Calculations on La/F co-substituted polar orthorhombic ZrO₂, La at 12.5% of the cation sublattice and F at 6.25% of the anion sublattice (fully relaxed, single Zr₂₈La₄O₆₀F₄ SQS) with r²SCAN+rVV10 (remark: not checked against measurements) yield a lattice constant a of 5.343 Å, a lattice constant b of 5.138 Å and a lattice constant c of 5.191 Å.
With DFT (PBEsol), we obtain for polar orthorhombic (Pca21) ZrO2 with La on 6.25% of the cation sites and F on 3.12% of the anion sites (stress-free, one quasi-random Zr30La2O62F2 cell) (remark: not checked against measurements) a lattice constant a of 5.292 Å, a lattice constant b of 5.094 Å and a lattice constant c of 5.118 Å.
With r2SCAN meta-GGA, we obtain for C15b MgCu₄Sn a lattice constant a of 6.988 Å. In experiments on it, a = 7.042 Å.
With r2SCAN meta-GGA, we obtain for γ-titanium monohydride [P4₂/mmc] (remark: the lattice has imaginary phonons at 295 K in one or more functionals) a lattice constant a of 2.947 Å and a lattice constant c of 4.558 Å.